Computed values

1. TiTaAl4 [Amm2], neutral Ti vacancy, 36-atom cell: PBEsol electronic density of states near the Fermi level (within about 0.4 eV) 0.437 states/eV per atom
2. tetragonal strontium titanium trioxide [I4/mcm, no. 140]: PBEsol cell volume per atom 11.8 Å³ per atom; vs expt.: volume 11.84 Å³/atom (diffraction)
3. MgZn3O4 [P3m1], neutral O vacancy (site 4 of 4), 32-atom cell: PBE0 calculated maximum bandgap in the neighbourhood of the Fermi energy 3.672 eV, calculated HOMO-LUMO energy gap ΔEHL 3.672 eV; vs expt.: Mg0.25Zn0.75O (alloy, wurtzite, P63mc): band gap 3.8 eV (film, 300 K, optical absorption)
4. In3Al2PAs4 [Cm, no. 8], neutral antisite phosphorus on the arsenic sublattice (P_As) (next to 4 In), 30-atom simulation cell: PBEsol average displacement of first-nearest-neighbor atoms away from the defect site -0.063 Å, maximum host-atom displacement 0.069 Å
5. KHg2 [Imma, no. 74], (100) slab, 7.6 Å thick layer: PBEsol specific surface energy 0.31 J/m²
6. Sb7AsS12 [Pm]: LDA calculated band-gap energy 0.96 eV
7. tantalum(IV) telluride [P6_3mc, no. 186], two-dimensional (2D) nanosheet, 1-layer slab: PBE+D3(BJ) WF 4.85 eV
8. antifluorite dimagnesium germanide [Fm-3m, no. 225]: PBEsol calculated HOMO-LUMO energy gap ΔEHL 0.077 eV
9. marcasite-type osmium diphosphide, (010) slab, 8.8 Å thick layer: HSE06 calculated band-gap energy 0.68 eV; vs expt.: bulk OsP2 (Pnnm): band gap 1.13 eV (powder, 298 K, diffuse reflectance)
10. MgCdSSe [P3m1], (11-20) surface, 12.5 Å film: MS2 (remark: doubtful: it includes the strain energy of another functional's geometry) specific surface energy 0.39 J/m²
11. Sn7Si5 [P3m1], Al substituting for Sn (site 6 of 7), 14.3% Al: PBE electronic density of states near the Fermi level (within about 0.4 eV) 0.209 states/eV per atom
12. rock-salt calcium monotelluride [Fm-3m, no. 225], (110) slab, 20.0 Å thick layer: PBEsol E_vac − E_CBM 3.08 eV; vs expt.: CaTe (Fm-3m): electron affinity 3.53 eV (temperature dependence of conductivity and thermionic emission)